W3Pd2Si4 [C2/m] by MACE-MPA-0 (machine-learned potential) → polycrystalline shear modulus in the Voigt-Reuss-Hill approximation 52.74 GPa, Young's modulus E in the Hill approximation 147.2 GPa, νH 0.396, aggregate compressional wave velocity VP 5.170 km s⁻¹, aggregate shear-wave velocity VS 2.148 km s⁻¹, ΘD (elastic) 299.1 K
ScCuOSe [Pmm2] by MACE-MPA-0 (machine-learned potential) → polycrystalline shear modulus in the Voigt-Reuss-Hill approximation 42.03 GPa, Young's modulus E in the Hill approximation 107.8 GPa, νH 0.283, aggregate compressional wave velocity VP 5.164 km s⁻¹, aggregate shear-wave velocity VS 2.842 km s⁻¹, ΘD (elastic) 372.4 K
disilicon dinitride oxide [Imm2] by PBEsol → polycrystalline shear modulus in the Voigt-Reuss-Hill approximation 86.66 GPa, Young's modulus E in the Hill approximation 207.7 GPa, νH 0.198, aggregate compressional wave velocity VP 9.147 km s⁻¹, aggregate shear-wave velocity VS 5.611 km s⁻¹; vs expt.: Si2N2O (Cmc21): shear modulus 100 GPa (ceramic, extrapolated to zero porosity, MgO additive, ultrasonic phase comparison), Young's modulus 220 GPa (ceramic, hot-pressed), Poisson's ratio 0.2 (ceramic, extrapolated to zero porosity, MgO additive, ultrasonic phase comparison)
IrRhAl2 [P4/mmm] by MACE-MPA-0 (machine-learned potential) → polycrystalline shear modulus in the Voigt-Reuss-Hill approximation 108.1 GPa, Young's modulus E in the Hill approximation 280.5 GPa, elastic stiffness c11 352.5 GPa, elastic stiffness c12 168.9 GPa, elastic stiffness c13 175.0 GPa, elastic stiffness c33 332.3 GPa
GeSc2Te4 [R-3m] by LDA → polycrystalline shear modulus in the Voigt-Reuss-Hill approximation 22.97 GPa, Young's modulus E in the Hill approximation 57.27 GPa, elastic stiffness c11 83.90 GPa, elastic stiffness c12 21.40 GPa, elastic stiffness c13 19.37 GPa
GaSb3Se2Te4 [Pm] by PET-OMat-S+D3(BJ) (machine-learned potential) → polycrystalline shear modulus in the Voigt-Reuss-Hill approximation 15.44 GPa, Young's modulus E in the Hill approximation 41.20 GPa
Ge2SSe3 [P3m1] by PBE+D3(BJ) → polycrystalline shear modulus in the Voigt-Reuss-Hill approximation 20.06 GPa, Young's modulus E in the Hill approximation 51.26 GPa, elastic stiffness c11 116.2 GPa, elastic stiffness c12 44.93 GPa, elastic stiffness c13 17.01 GPa, elastic stiffness c33 32.89 GPa
SrGeTeS6 [P-31c] by PET-OMAD-S (machine-learned potential) → polycrystalline shear modulus in the Voigt-Reuss-Hill approximation 17.97 GPa, Young's modulus E in the Hill approximation 48.07 GPa, maximum zone-centre vibrational frequency of the computational cell 366.6 cm-1, energy relative to the P312 ordering -0.027 meV/atom, νH 0.338, aggregate compressional wave velocity VP 4.497 km s⁻¹
Sn3Si [P-4m2] by r2SCAN → polycrystalline shear modulus in the Voigt-Reuss-Hill approximation 31.51 GPa, Young's modulus E in the Hill approximation 78.54 GPa, elastic stiffness c11 97.72 GPa, elastic stiffness c12 20.78 GPa, elastic stiffness c13 35.96 GPa, elastic stiffness c33 83.23 GPa
Sc4AlN5 [R-3m] by PET-OMat-S (machine-learned potential) → polycrystalline shear modulus in the Voigt-Reuss-Hill approximation 139.2 GPa, Young's modulus E in the Hill approximation 338.7 GPa, elastic stiffness c11 397.6 GPa, elastic stiffness c12 111.6 GPa, elastic stiffness c13 85.44 GPa, elastic stiffness c33 432.1 GPa
CuAu-ordered InGaSb2 [P-4m2] by SevenNet-l3i5 (machine-learned potential) → polycrystalline shear modulus in the Voigt-Reuss-Hill approximation 14.85 GPa, Young's modulus E in the Hill approximation 38.65 GPa, elastic stiffness c11 56.34 GPa, elastic stiffness c12 18.00 GPa, elastic stiffness c13 24.43 GPa, elastic stiffness c33 46.19 GPa
bcc cobalt by SevenNet-0 (machine-learned potential) (remark: doubtful: the cell is unstable against strain in DFT) → polycrystalline shear modulus in the Voigt-Reuss-Hill approximation 40.57 GPa, Young's modulus E in the Hill approximation 104.8 GPa, elastic stiffness c11 86.07 GPa, elastic stiffness c12 82.34 GPa, elastic stiffness c44 126.4 GPa, νH 0.291; vs expt.: Co (P63/mmc): shear modulus 77.5 GPa (0 K), Poisson's ratio 0.32 (single crystal, Voigt-Reuss average of measured single-crystal constants); Co (hcp, P63/mmc): Young's modulus 207 GPa (average)
In3GaAl2Sb6 [Cm] by PET-OMAD-S+D3(BJ) (machine-learned potential) → polycrystalline shear modulus in the Voigt-Reuss-Hill approximation 23.56 GPa, Young's modulus E in the Hill approximation 61.00 GPa, νH 0.295, HV (empirical estimate) 3.557 GPa, aggregate compressional wave velocity VP 3.861 km s⁻¹, aggregate shear-wave velocity VS 2.083 km s⁻¹
Ga4AlAs5 [I-4m2] by MACE-MPA-0+D3(BJ) (machine-learned potential) → polycrystalline shear modulus in the Voigt-Reuss-Hill approximation 36.42 GPa, Young's modulus E in the Hill approximation 94.35 GPa, νH 0.295, HV (empirical estimate) 5.500 GPa, aggregate compressional wave velocity VP 5.032 km s⁻¹, aggregate shear-wave velocity VS 2.713 km s⁻¹
NbSi5C6 [P3m1] by GFN1-xTB (tight binding) (remark: doubtful: the cell is unstable against strain in DFT) → polycrystalline shear modulus in the Voigt-Reuss-Hill approximation 99.64 GPa, Young's modulus E in the Hill approximation 252.8 GPa, elastic stiffness c11 346.4 GPa, elastic stiffness c12 120.4 GPa, elastic stiffness c13 83.76 GPa, elastic stiffness c33 368.1 GPa
hafnium silicate [Cmmm] by MACE-MPA-0 (machine-learned potential) → polycrystalline shear modulus in the Voigt-Reuss-Hill approximation 129.8 GPa, Young's modulus E in the Hill approximation 327.8 GPa, νH 0.263, aggregate compressional wave velocity VP 7.408 km s⁻¹, aggregate shear-wave velocity VS 4.202 km s⁻¹, ΘD (elastic) 641.7 K; vs expt.: HfSiO4 (I41/amd): Young's modulus 297 GPa (powder, nanoindentation)
CuNiSeTe [R3m] by PET-OMat-S (machine-learned potential) → polycrystalline shear modulus in the Voigt-Reuss-Hill approximation 28.83 GPa, Young's modulus E in the Hill approximation 77.71 GPa, elastic stiffness c11 123.6 GPa, elastic stiffness c12 63.29 GPa, elastic stiffness c13 70.49 GPa, elastic stiffness c33 110.2 GPa
HgZn7S6Te2 [P3m1] by Stillinger-Weber (force field) → polycrystalline shear modulus in the Voigt-Reuss-Hill approximation 34.59 GPa, Young's modulus E in the Hill approximation 93.15 GPa, elastic stiffness c11 175.4 GPa, elastic stiffness c12 90.17 GPa, elastic stiffness c13 67.21 GPa, elastic stiffness c33 128.9 GPa
Sn2Si3C2Ge3 [R3m] by SevenNet-l3i5 (machine-learned potential) (remark: doubtful: it relaxed to a cell whose proportions differ from the given one's by over 8%) → polycrystalline shear modulus in the Voigt-Reuss-Hill approximation 15.24 GPa, Young's modulus E in the Hill approximation 42.42 GPa, elastic stiffness c11 74.75 GPa, elastic stiffness c12 43.96 GPa, elastic stiffness c13 74.15 GPa, elastic stiffness c33 140.4 GPa
Hg3Se2Te [P3m1] by Stillinger-Weber (force field) → polycrystalline shear modulus in the Voigt-Reuss-Hill approximation 16.52 GPa, Young's modulus E in the Hill approximation 44.40 GPa, elastic stiffness c11 69.68 GPa, elastic stiffness c12 37.33 GPa, elastic stiffness c13 34.39 GPa, elastic stiffness c33 75.52 GPa
ZrSnS4 [P2/m] by PBE+D3(BJ) (remark: doubtful) → polycrystalline shear modulus in the Voigt-Reuss-Hill approximation 21.53 GPa, Young's modulus E in the Hill approximation 53.93 GPa, νH 0.253
TiSiO4 [F-43m] by PBE → polycrystalline shear modulus in the Voigt-Reuss-Hill approximation 25.74 GPa, Young's modulus E in the Hill approximation 71.68 GPa, νH 0.393, aggregate compressional wave velocity VP 8.869 km s⁻¹, aggregate shear-wave velocity VS 3.731 km s⁻¹
TaW2Mo [C2/c] by PET-OMat-S (machine-learned potential) → polycrystalline shear modulus in the Voigt-Reuss-Hill approximation 101.4 GPa, Young's modulus E in the Hill approximation 269.1 GPa, maximum zone-centre vibrational frequency of the computational cell 239.8 cm-1, total energy with respect to the C2/m configuration with 44% unlike-atom pairs 0.114 meV/atom, νH 0.327, aggregate compressional wave velocity VP 4.931 km s⁻¹
monoclinic sodium hydroxide by PBEsol → polycrystalline shear modulus in the Voigt-Reuss-Hill approximation 13.18 GPa, Young's modulus E in the Hill approximation 34.07 GPa, νH 0.293, aggregate compressional wave velocity VP 4.614 km s⁻¹, aggregate shear-wave velocity VS 2.497 km s⁻¹
cubic cesium cadmium bromide by PBEsol → polycrystalline shear modulus in the Voigt-Reuss-Hill approximation 13.65 GPa, Young's modulus E in the Hill approximation 35.52 GPa, elastic stiffness c11 54.39 GPa, elastic stiffness c12 17.45 GPa, elastic stiffness c44 11.13 GPa; vs expt.: CsCdBr3 (P63/mmc): shear modulus 4.5 GPa (single crystal, G44=G55, approximate)
Fe2CoCu [Pmmm] by PET-OMat-S (machine-learned potential) → polycrystalline shear modulus in the Voigt-Reuss-Hill approximation 52.25 GPa, Young's modulus E in the Hill approximation 140.0 GPa, νH 0.340, aggregate compressional wave velocity VP 5.033 km s⁻¹, aggregate shear-wave velocity VS 2.479 km s⁻¹, ΘD (elastic) 367.8 K
Pb4SSe2Te [P3m1] by PET-OMAD-S (machine-learned potential) → polycrystalline shear modulus in the Voigt-Reuss-Hill approximation 9.88 GPa, Young's modulus E in the Hill approximation 27.11 GPa, elastic stiffness c11 52.37 GPa, elastic stiffness c12 42.79 GPa, elastic stiffness c13 12.69 GPa, elastic stiffness c33 75.41 GPa
In7P6As [Cm] by PET-MAD-S 1.6 (machine-learned potential) → polycrystalline shear modulus in the Voigt-Reuss-Hill approximation 28.94 GPa, Young's modulus E in the Hill approximation 75.36 GPa, νH 0.302, HV (empirical estimate) 4.370 GPa, aggregate compressional wave velocity VP 4.590 km s⁻¹, aggregate shear-wave velocity VS 2.445 km s⁻¹
Mg3Cu3S5Se [P3m1] by PET-OMat-S (machine-learned potential) → polycrystalline shear modulus in the Voigt-Reuss-Hill approximation 12.95 GPa, Young's modulus E in the Hill approximation 36.32 GPa, elastic stiffness c11 85.01 GPa, elastic stiffness c12 54.78 GPa, elastic stiffness c13 44.93 GPa, elastic stiffness c33 99.16 GPa
CsScPBr [R3m] by PBE → polycrystalline shear modulus in the Voigt-Reuss-Hill approximation 15.86 GPa, Young's modulus E in the Hill approximation 40.70 GPa, elastic stiffness c11 53.43 GPa, elastic stiffness c12 22.38 GPa, elastic stiffness c13 16.59 GPa
HfZrN2 [C2/m] by PET-OMAD-S (machine-learned potential) → polycrystalline shear modulus in the Voigt-Reuss-Hill approximation 117.7 GPa, Young's modulus E in the Hill approximation 302.4 GPa, νH 0.285, aggregate compressional wave velocity VP 6.171 km s⁻¹, aggregate shear-wave velocity VS 3.385 km s⁻¹, ΘD (elastic) 490.3 K
VMnC [I-4m2] by PET-OMat-S (machine-learned potential) → polycrystalline shear modulus in the Voigt-Reuss-Hill approximation 79.92 GPa, Young's modulus E in the Hill approximation 197.5 GPa, elastic stiffness c11 379.6 GPa, elastic stiffness c12 72.59 GPa, elastic stiffness c13 42.26 GPa, elastic stiffness c33 155.9 GPa